First-principles data

P₂SiZn in #160, (112̄0) face, 7.5 Å thick film by DFT-PBEsol → E_vac − E_CBM 4.82 eV
Sc2PdPtSb2 in P-4m2 by DFT-r2SCAN → harmonic mean of the directional hole effective masses 0.245 m₀, G_Hill 55.31 GPa, Hill Young's modulus EH 143.1 GPa, mixing enthalpy with respect to F4̄3m ScPdSb and F4̄3m ScPtSb 2.419 meV atom⁻¹, VRH Poisson's ratio 0.294, isotropic aggregate VP 4.793 km s⁻¹
BiCuOTe in #129, neutral bismuth monovacancy, 32 atoms per supercell, pure elements as reference by PET-MAD-S 1.6 (machine-learned potential) → energy of formation 0.19 eV
BaEu3O4 in Pm-3m by DFT-PBE → G_Hill 52.30 GPa, Hill Young's modulus EH 130.5 GPa, maximum phonon frequency at Γ (simulation cell) 328.3 1/cm, largest local spin magnetic moment μ_spin 6.639 μB, VRH Poisson's ratio 0.248, isotropic aggregate VP 4.498 km s⁻¹
FePd in #166, (101̄0) face, 5.5 Å thick film by DFT-PBE → electron work function 4.45 eV
CoNi₃Si₈ in #123 by DFT-PBE → electronic density of states near the Fermi level (within about 0.4 eV) 0.194 states/eV per atom
NZr in #194 by DFT (LDA) → electronic density of states near the Fermi level (within about 0.2 eV) 0.253 states/eV per atom
CGeSn₂ in #156, germanium-site bismuth, 1-in-9 replacement by DFT-PBE → ΔE_sub 1.12 eV
AlGaIn₂O₆ in #146 by LAK (remark: doubtful: it includes the strain energy of another functional's geometry) → mixing enthalpy with respect to R3 In₃GaO₆ and R3 Al₃GaO₆ 32.31 meV atom⁻¹
Ga₃InSSe₃ in #156, selenium-site chlorine (site 1 of 3), 1-in-12 replacement by PBE+D3(BJ) → unit-cell parameter a 3.802 Å, c lattice constant 15.89 Å, mean dopant–neighbour distance over the 3 closest atoms 2.613 Å, relative change in mean atomic volume 0.185 %
AgSeSnTe in #160, (112̄0) face, 8.4 Å thick film by DFT-PBE → average distance from each atom to its closest neighbor 2.688 Å, vertical distance between the film's topmost and bottommost nuclei 7.005 Å, min. internuclear distance 2.585 Å
Al₂As₂InP in #44, (100) face, 4.1 Å thick film by DFT-PBE → E_vac − E_CBM 3.64 eV
Mo₄SSe₇ in #160 by DFT (LDA) (remark: doubtful: it includes the strain energy of another functional's geometry) → heat of formation -0.74 eV atom⁻¹
Ca₂HgSn in #139 by DFT-PBE → maximum phonon frequency at Γ (simulation cell) 190.3 1/cm
1T-PtSe₂ in #164, two-dimensional crystal, 1 monolayer by vdW-DF-cx → calculated bandgap 1.31 eV [lab value: PtSe2 (layered 1T, P-3m1): band gap = 0.6 eV (few layers, 2 layers, scanning tunneling spectroscopy)]
LaNbO₈Si₂ in #119, neutral silicon monovacancy (site 1 of 2), 36 atoms per supercell by DFT-PBEsol → total magnetic moment per cell 4 μB, largest local spin magnetic moment μ_spin 0.470 μB
Ga₂LiRu in #225, (110) face, 8.6 Å thick film by DFT-PBE → average distance from each atom to its closest neighbor 2.576 Å, vertical distance between the film's topmost and bottommost nuclei 6.729 Å, min. internuclear distance 2.527 Å
CsP₂S₆Tl in #44, (100) face, 14.2 Å thick film by DFT-PBEsol → average distance from each atom to its closest neighbor 2.288 Å, vertical distance between the film's topmost and bottommost nuclei 13.65 Å, min. internuclear distance 1.966 Å
LiNaO₆Ta₂ in #146, neutral antisite lithium on the sodium sublattice, 40 atoms per supercell, pure elements as reference by DFT-PBE → energy of formation -0.25 eV
Al₅As₃P₂ in #119, (100) face, 4.0 Å thick film by DFT-PBEsol → E_surf 0.72 J m⁻²
Al₃AsInSb₃ in #160, indium-site cadmium, 1-in-4 replacement by PET-OMat-S (machine-learned potential) → ΔE_sub 0.30 eV
CuSn₄ in #68 by DFT-PBE → cell volume per atom 24.6 Å^3/atom
AlGa₂GeLi₂ in #1, gallium-site lead (site 3 of 4), 1-in-8 replacement by PET-OMAD-S (machine-learned potential) → ΔE_sub 0.63 eV
GaP, (110) face, 15.6 Å thick film by DFT-PBE → E_vac − E_CBM 4.13 eV [lab value: electron affinity = 3.45 eV (single crystal, (110) face, cleaved surface, approximate preliminary value, photoemission)]
HfN₂Ti in #10 by DFT-PBE → unit-cell parameter a 4.411 Å, b-axis lattice constant 4.418 Å, c lattice constant 6.980 Å
AlCl₃ in #12 by rev-vdW-DF2 → electron effective mass m* 0.98 m₀
Fe3Co in Cmmm by DFT-PBE → electronic density of states near the Fermi level (within about 0.2 eV) 0.705 states/eV per atom, average electron speed at the Fermi level 3.610 10⁵ m/s, electron spin polarization in an energy window around EF -11.88 %, largest local spin magnetic moment μ_spin 2.549 μB
Cd₂S₂SeZn in #156, (112̄0) face, 8.3 Å thick film by PBE0@PBE → calculated minimum direct energy gap 3.248 eV
MgZnO2 in P3m1, (11-20) surface, 8.2 Å film by BLYP (remark: doubtful: it includes the strain energy of another functional's geometry) → E_surf 1.05 J m⁻²
MoTa₆ in #12, (001) face, 21.7 Å thick film by DFT-PBEsol → electron work function 3.85 eV
AlGaN2 in P3m1, (11-20) surface, 4.7 Å film by PBE0@PBE → calculated bandgap 3.57 eV
AuPd in #166, biaxially strained by +0.8% in the (0001) plane ({111} in cubic notation) by DFT-r2SCAN → electronic density of states near the Fermi level (within about 0.4 eV) 0.586 states/eV per atom